CuAl3As2Se2 (space group P-4m2) by N12-SX -> calculated electronic band gap 2.06 eV
tetragonal RbMg4P3 (space group P4/mmm) by PET-OMat-S (machine-learned potential) -> bulk modulus B 32 GPa
WMoRu3Rh3 (space group Amm2) by PET-OMAD-S (machine-learned potential) -> bulk modulus B 296 GPa
monoclinic ZrTaPd10 (space group C2/m) by PET-OMat-S (machine-learned potential) -> bulk modulus B 172 GPa
HfPd2P2 (space group P-3m1) by DFT (PBEsol) -> cell volume per atom 16.0 A^3/atom
rhombohedral LaSc2AlN4 (space group R3m) by DFT (r2SCAN) -> formation enthalpy -1.59 eV atom⁻¹
rhombohedral Na2MgHgF6 (space group R3), -1% uniaxial strain along [1-100] by DFT (PBEsol) -> strain-induced change in total energy 0.237 meV atom⁻¹, uniaxial stress (tension positive) -0.562 GPa
tetragonal Co2AlGe (space group P4/mmm), on the lattice of Co2AlSi by LDA (VWN) -> calculated electronic band gap 0.00 eV
tetragonal BeCu2PbSe4 (space group I-42m), on the lattice of BeCu2GeSe4 by WC -> DOS within ~0.2 eV of EF 0.296 states/eV per atom
orthorhombic Ta2NbAsP2 (space group Amm2), -3% uniaxial strain along [001] by hybrid DFT (HSE06) -> calculated electronic band gap 0.00 eV
trigonal Y2S2Te (space group P-3m1) by PET-OMat-S (machine-learned potential) (remark: without LO-TO splitting) -> ω_max(Γ) 278 cm⁻¹
alpha-Si3N4 (space group P31c), +4.5% shear strain between [0001] and [11-20] by GW (G0W0@r2SCAN) -> calculated electronic band gap 6.45 eV [experiment: unstrained Si3N4 (P31c): optical gap 5.6 eV (powder, diffuse reflectance edge)]